UCo6Ge6 [P6/mmm] | PBEsol | cell length a 5.024 Å | cell parameter along the c axis 7.806 Å | density 9.997 g/cm3 | average distance from each atom to its closest neighbor 2.444 Å
La2FeRhGe4 [Amm2], -0.75% biaxial strain in the (010) plane | r2SCAN | cell length a 4.149 Å | b-axis lattice constant 4.287 Å | cell parameter along the c axis 17.77 Å | density 7.636 g/cm3 | average distance from each atom to its closest neighbor 2.614 Å | distance from lanthanum to the closest atom in its first coordination shell 3.210 Å
Fe3Co2Pt6Ni [#38], at 3 GPa | PBEsol | cell length a 2.668 Å | b-axis lattice constant 5.348 Å | cell parameter along the c axis 21.88 Å | density 16.11 g/cm3 | average distance from each atom to its closest neighbor 2.613 Å | distance from nickel to the closest atom in its first coordination shell 2.617 Å
CuBSSe [#9], -0.8% biaxial strain in the (100) plane | HSE06 | cell length a 7.330 Å | b-axis lattice constant 7.269 Å | cell parameter along the c axis 5.770 Å | density 5.024 g/cm3 | average distance from each atom to its closest neighbor 2.050 Å | distance from selenium to the closest atom in its first coordination shell 2.068 Å
TiAl3Cu12 [#42], +0.5% uniaxial strain along [100] | r2SCAN | cell length a 8.475 Å | b-axis lattice constant 10.21 Å | cell parameter along the c axis 9.041 Å | density 7.569 g/cm3 | average distance from each atom to its closest neighbor 2.531 Å | distance from copper to the closest atom in its first coordination shell 2.504 Å
Mg2AgGaSeS3 [#8] | r2SCAN | cell length a 8.205 Å | b-axis lattice constant 8.201 Å | cell parameter along the c axis 6.780 Å | density 3.644 g/cm3 | average distance from each atom to its closest neighbor 2.375 Å | lattice angle β of the conventional cell 126.7 deg
Ba2HfOS3 [#71], -1% biaxial strain in the (001) plane | HSE06 | cell length a 4.073 Å | b-axis lattice constant 4.975 Å | cell parameter along the c axis 16.30 Å | density 5.682 g/cm3 | average distance from each atom to its closest neighbor 2.577 Å | distance from oxygen to the closest atom in its first coordination shell 2.037 Å
NbZrV2Se8 [#10], at 1 GPa | r2SCAN+D3(BJ) | cell length a 6.060 Å | b-axis lattice constant 3.556 Å | cell parameter along the c axis 11.88 Å | density 5.954 g/cm3 | average distance from each atom to its closest neighbor 2.548 Å | average Nb-site bond length (6 nearest neighbors) 2.598 Å
InNbS3 [#11], -1% biaxial strain in the (100) plane | r2SCAN+D3(BJ) | cell length a 7.728 Å | b-axis lattice constant 3.319 Å | cell parameter along the c axis 8.021 Å | density 5.234 g/cm3 | average distance from each atom to its closest neighbor 2.610 Å | distance from niobium to the closest atom in its first coordination shell 2.524 Å
CuZnAs [#186], -1.5% biaxial strain in the (11-20) plane | r2SCAN | cell length a 4.115 Å | cell parameter along the c axis 7.036 Å | density 6.476 g/cm3 | average distance from each atom to its closest neighbor 2.402 Å | distance from arsenic to the closest atom in its first coordination shell 2.398 Å | longest As bond length in the first coordination shell 2.665 Å
Nb2Pt2Se5Te3 [P3m1] | rVV10 | cell length a 3.773 Å | cell parameter along the c axis 24.04 Å | density 7.586 g/cm3 | average distance from each atom to its closest neighbor 2.676 Å
SiSe2 [#164] | r2SCAN+D3(BJ) | cell length a 3.478 Å | density 4.791 g/cm3 | average distance from each atom to its closest neighbor 2.460 Å [measured: SiSe2 (Ibam): density 3.65 g/cm³]
Nb5Te4 [I4/m] | r2SCAN | cell length a 10.37 Å | cell parameter along the c axis 3.705 Å | density 8.125 g/cm3 | average distance from each atom to its closest neighbor 2.807 Å | distance from niobium to the closest atom in its first coordination shell 2.789 Å | longest Nb bond length in the first coordination shell 3.018 Å [measured: a = 10.231, c = 3.719 Å (Ti5Te4 type)]
Pd2AuBi4 [#166], at 3 GPa | r2SCAN | cell length a 4.556 Å | cell parameter along the c axis 28.41 Å | density 12.15 g/cm3 | average distance from each atom to its closest neighbor 2.826 Å | distance from palladium to the closest atom in its first coordination shell 2.762 Å | longest Pd bond length in the first coordination shell 2.994 Å
Co3BSbO7 [#8] | PBE+U | cell length a 9.343 Å | b-axis lattice constant 13.91 Å | cell parameter along the c axis 5.040 Å | lattice angle β of the conventional cell 117.3 deg
SiC [#115], +0.5% biaxial strain in the (001) plane | r2SCAN | cell length a 2.940 Å | cell parameter along the c axis 9.855 Å | density 3.126 g/cm3 | average distance from each atom to its closest neighbor 1.804 Å | distance from carbon to the closest atom in its first coordination shell 1.714 Å | longest C bond length in the first coordination shell 1.864 Å [measured: unstrained SiC (phase not stated): density 3200 kg/m³ (filament)]
MgCdTeSe [#123] | r2SCAN | cell length a 4.127 Å | cell parameter along the c axis 5.797 Å | density 5.774 g/cm3 | average distance from each atom to its closest neighbor 2.899 Å
HfSn2Se6 [#148] | HSE06+D3 | cell length a 6.587 Å | cell parameter along the c axis 19.23 Å | density 6.134 g/cm3 | average distance from each atom to its closest neighbor 2.692 Å | distance from tin to the closest atom in its first coordination shell 2.697 Å | longest Sn bond length in the first coordination shell 2.697 Å
Ir2NiCuAl2 [#99] | PBEsol | cell length a 2.966 Å | cell parameter along the c axis 17.21 Å | density 12.29 g/cm3 | average distance from each atom to its closest neighbor 2.516 Å
TiRhCu2 [#139] | r2SCAN | cell length a 3.576 Å | cell parameter along the c axis 8.149 Å | density 8.857 g/cm3 | average distance from each atom to its closest neighbor 2.528 Å | distance from copper to the closest atom in its first coordination shell 2.528 Å | longest Cu bond length in the first coordination shell 2.711 Å
TaNbO5 [#6], +2.4% biaxial strain in the (001) plane | r2SCAN | cell length a 3.936 Å | b-axis lattice constant 3.948 Å | cell parameter along the c axis 6.731 Å | density 5.871 g/cm3 | average distance from each atom to its closest neighbor 1.951 Å | distance from tantalum to the closest atom in its first coordination shell 1.929 Å
KSrCO3F [#187] | PBEsol | cell length a 5.238 Å | cell parameter along the c axis 4.695 Å | density 3.063 g/cm3 | average distance from each atom to its closest neighbor 1.829 Å [measured: a = 5.26, c = 4.696 Å]
C4H6N2O4 [#2], at 2 GPa | r2SCAN+D3(BJ) | cell length a 5.278 Å | b-axis lattice constant 6.891 Å | cell parameter along the c axis 7.873 Å | density 1.902 g/cm3 | average distance from each atom to its closest neighbor 1.130 Å | distance from carbon to the closest atom in its first coordination shell 1.082 Å [measured: C4H6N2O4 (P-1): a = 5.503, b = 7.058, c = 8.272 Å (single crystal, 150 K, single-crystal X-ray diffraction, on the paper's own axes)]
BaCaAl4Se4Te4 [#21] | r2SCAN | cell length a 6.514 Å | b-axis lattice constant 11.66 Å | cell parameter along the c axis 11.46 Å | density 4.241 g/cm3 | average distance from each atom to its closest neighbor 2.601 Å